H-LaBO3 (space group P21/m)
functional: PET-MAD-S 1.6 (machine-learned potential)
volume per atom: 13 Å^3/atom
expt.: volume 12.86 Å³/atom (diffraction)

SbGaAs2 (space group R3m, rhombohedral)
functional: r2SCAN+rVV10
volume per atom: 29 Å^3/atom

InBN2 (space group P3m1), at 4 GPa
functional: r2SCAN
volume per atom: 10 Å^3/atom

Al5PAs4 (space group R3m, rhombohedral), +0.5% biaxial strain in the (0001) plane
functional: GFN1-xTB (tight binding)
volume per atom: 22 Å^3/atom

Mn3Ni3Sn2 (space group Pm), +1.2% uniaxial strain along [100]
functional: MACE-MPA-0 (machine-learned potential)
volume per atom: 14 Å^3/atom

Ga2SeS (space group P-6m2, hexagonal), -0.8% uniaxial strain along [11-20]
functional: PET-MAD-S 1.6+D3(BJ) (machine-learned potential)
volume per atom: 23 Å^3/atom

tin germanide (SnGe3) (space group P-6m2, hexagonal), +1% biaxial strain in the (0001) plane
functional: PBEsol
volume per atom: 26 Å^3/atom

scandium cadmium antimonide (Sc2Cd3Sb4) (space group P-43m, cubic), at 1 GPa
functional: PBEsol
remark: doubtful
volume per atom: 31 Å^3/atom

intermetallic Fe2PtNi9 (space group P4/mmm, tetragonal)
functional: MACE-MPA-0 (machine-learned potential)
volume per atom: 12 Å^3/atom

KLaPt2Sb2 (space group Pmm2), -1% biaxial strain in the (001) plane
functional: PBE
volume per atom: 27 Å^3/atom

Ti2GeSi3 (space group P2/c, monoclinic), +2% biaxial strain in the (001) plane
functional: r2SCAN
volume per atom: 15 Å^3/atom

HfNb2TiC4 (space group C2/m), -0.5% biaxial strain in the (100) plane
functional: LDA
volume per atom: 11 Å^3/atom

FeSi-type OsSi (space group P213, cubic), +2% biaxial strain in the (111) plane
functional: MACE-MPA-0 (machine-learned potential)
volume per atom: 14 Å^3/atom
expt.: unstrained OsSi (P213): volume 13.22 Å³/atom (diffraction)

Mg3Ag2S4 (space group P-43m)
functional: PBE+D3(BJ)
volume per atom: 22 Å^3/atom

intermetallic MnFeNi6 (space group P4/mmm, tetragonal), +1% uniaxial strain along [001]
functional: MEAM (force field)
volume per atom: 11 Å^3/atom

GaAlNAs (space group P3m1), +1% biaxial strain in the (0001) plane
functional: PBEsol
volume per atom: 17 Å^3/atom

Pb4SSe2Te (space group Pmm2, orthorhombic), at 4.5 GPa
functional: PET-OMat-S (machine-learned potential)
volume per atom: 28 Å^3/atom

WNbS2Se2 (space group P3m1, trigonal)
functional: GFN1-xTB (tight binding)
volume per atom: 18 Å^3/atom

Ta6ZrSiC4 (space group P-6m2, hexagonal)
functional: MACE-MPA-0 (machine-learned potential)
volume per atom: 14 Å^3/atom

barium calcium titanium oxide (BaCaTi2O6) (space group P4/mmm, tetragonal), +0.75% biaxial strain in the (001) plane
functional: PET-MAD-S 1.6+D3(BJ) (machine-learned potential)
volume per atom: 12 Å^3/atom

WSi3O8 (space group C2, monoclinic)
functional: PBEsol
volume per atom: 16 Å^3/atom

calcium nitride (CaN2) (space group I4/mmm, tetragonal)
functional: PET-OMAD-S (machine-learned potential)
volume per atom: 12 Å^3/atom

titanium tin selenide (TiSnSe4) (space group Imma, orthorhombic)
functional: PBE+rVV10L
volume per atom: 25 Å^3/atom

Ru8GeSi7 (space group Cm)
functional: MACE-MPA-0 (machine-learned potential)
volume per atom: 14 Å^3/atom

cubic spinel LiMn2O4
functional: PET-OMat-S (machine-learned potential)
volume per atom: 11 Å^3/atom
expt.: volume 9.92 Å³/atom (diffraction)

zirconium cobalt hydride (ZrCoH3) (space group Cmcm, orthorhombic)
functional: PBE
volume per atom: 8 Å^3/atom

AgCuSn (space group I4mm)
functional: PBE
volume per atom: 18 Å^3/atom

tantalum vanadium niobium sulfide (TaVNb2S10) (space group Cm, monoclinic)
functional: PBEsol
volume per atom: 23 Å^3/atom

Cs2SeBrF6 (space group Fm-3m, cubic)
functional: PET-MAD-S 1.6 (machine-learned potential)
volume per atom: 23 Å^3/atom

tin carbide (SnC) (space group R3m, rhombohedral), +1.5% biaxial strain in the (0001) plane
functional: PET-MAD-S 1.6+D3(BJ) (machine-learned potential)
volume per atom: 16 Å^3/atom

Si2GeO6 (space group C222, orthorhombic), -2.4% biaxial strain in the (001) plane
functional: PET-OMAD-S (machine-learned potential)
volume per atom: 14 Å^3/atom

intermetallic W3Co2Ni (space group P-3m1, trigonal)
functional: EAM (force field)
volume per atom: 14 Å^3/atom